HISS gives tetragonal Ru4AgGa5 (No. 123) a DOS near E_F (about ±0.2 eV) of 0.260 states/eV per atom. DFT-LDA gives cubic nickel disilicide (No. 225) (under biaxial strain of +1.5% in the (001) plane) (remark: without LO-TO splitting) an ω_max(Γ) of 358 cm-1. DFT-LDA predicts that trigonal CdZn5SSe5 (No. 156) (under uniaxial strain of -1.6% in the [11-20] direction) has a calculated minimum direct band gap of 1.103 eV. r2SCAN0 gives orthorhombic LaAuO3 (No. 40) (in the unit cell of LaCuO3) a calculated energy gap of 4.64 eV. GGA-PBEsol gives orthorhombic Pt3Ni3Cd2 (No. 47) a net spin moment of 0.23 μB per atom. DFT-LDA predicts that monoclinic BiSbSe3 (No. 12) has an elastic-constant Debye temperature T_D of 187.4 K. optPBE-vdW gives GeBiSe3 (R-3) an E_f of -0.34 eV atom⁻¹. HSEsol gives tetragonal KAgH3 (No. 139) a mean atomic volume of 13.4 Å3/atom. HSE predicts that trigonal Sr3Ga3Ge2TaO14 (No. 150) (under biaxial strain of +2% in the (0001) plane) has a calculated minimum direct band gap of 5.330 eV, a strain-induced change in total energy of 5.316 meV/atom and a mean biaxial stress (tension positive) of 3.039 GPa. HSE predicts that a 2D sheet of GeBiSbSe4 (remark: doubtful) has an electron affinity (EA) of 5.65 eV. PET-OMAD-S (machine-learned potential) predicts that MgZn2SeTe2 (P3m1) has a B_0 of 46 GPa. DFT-LDA gives Be2CuInTe4 (I-42m) a direction-averaged hole mass m_h (harmonic mean) of 0.214 m₀. r²SCAN gives tetragonal Ti2Rh (No. 139) (at 7.5 gigapascals) a mean atomic volume of 14.6 Å3/atom. WC predicts that rhombohedral ZnAlSbSe (No. 160) has a B_0 of 54 GPa. AM05 predicts that rhombohedral Mn3Si2 (No. 166) has a mean atomic volume of 12.1 Å3/atom. WC gives trigonal LaLiCdAs2 (No. 156) (under biaxial strain of +1.5% in the (0001) plane) (remark: doubtful) an electron band mass of 0.15 m₀. PBEsol+D3 predicts that hexagonal KSrSb (No. 194) has a mean atomic volume of 33.3 Å3/atom. GGA-PBEsol gives triclinic Rh4Ir6NiRu (No. 2) a ρ_calc of 17.61 g/cm^3, an average nearest-neighbor distance ⟨d_NN⟩ of 2.643 Å, a unit-cell parameter a of 4.645 Å, a b of 5.353 Å, a cell length c of 7.063 Å and a mean Ir-site bond distance (CN = 12) of 2.682 Å. MS2 gives orthorhombic Cr2TaMoC4 (No. 25) (under uniaxial strain of +0.75% in the [010] direction) a DOS near E_F (about ±0.2 eV) of 0.480 states/eV per atom. r²SCAN gives RhNi4Al5 (P3m1) (at 2 GPa) a mean atomic volume of 12.7 Å3/atom. Stillinger-Weber (force field) gives tetragonal Hg2Zn5Se7 (No. 119) (remark: without LO-TO splitting) an ω_max(Γ) of 332 cm-1. DFT-LDA predicts that monoclinic lithium ruthenate (No. 15) (C2 chemical order, 56% hetero-pairs) (remark: doubtful: it includes the strain energy of another functional's geometry) has a configurational energy (Immm ordering taken as zero) of 0.927 meV/atom. GGA-PBEsol gives tetragonal Y3PdZn2 (No. 123) an E_f of -0.54 eV atom⁻¹. r2SCAN+rVV10 gives C10H4F2O2S (Pnma) (at 1.5 GPa) a mean atomic volume of 10.1 Å3/atom. As measured, C10H4F2O2S (Pnma) at ambient pressure has a volume of 11.22 Å³/atom (120 K, diffraction). PBEsol+SOC predicts that trigonal CsRbMgCrH6 (No. 156) (alternating spin-up and spin-down (10-10) planes) (remark: doubtful: it includes the strain energy of another functional's geometry) has an energy referenced to the state obtained from a ferromagnetic (FM) initial guess of 1.52 meV per Cr atom. DFT-LDA gives tetragonal Rb2NaLaF6 (No. 87) (remark: doubtful: it includes the strain energy of another functional's geometry) an E_f of -3.42 eV atom⁻¹. PET-MAD-S 1.6 (machine-learned potential) predicts that monoclinic Sr3Cd4Si2 (No. 12) has a B_0 of 40 GPa. DD-r2SCANH+SOC predicts that delafossite LaCuO2 (under biaxial strain of -0.8% in the (10-10) plane) has a calculated energy gap of 4.43 eV. r²SCAN predicts that monoclinic Ba2MnB2O6 (No. 12) (ferromagnetic) (remark: doubtful) has an electron band mass of 1.51 m₀. HSE06+D3 gives orthorhombic carbon ditelluride (No. 62) a calculated energy gap of 1.59 eV. r²SCAN gives monoclinic Cu7Sn3 (No. 12) (under uniaxial strain of +3% in the [001] direction) a calculated energy gap of 0.00 eV. r2SCAN+D3(BJ) predicts that monoclinic SnH3BCl5NSi (No. 11) has a direction-averaged hole mass m_h (harmonic mean) of 3.150 m₀.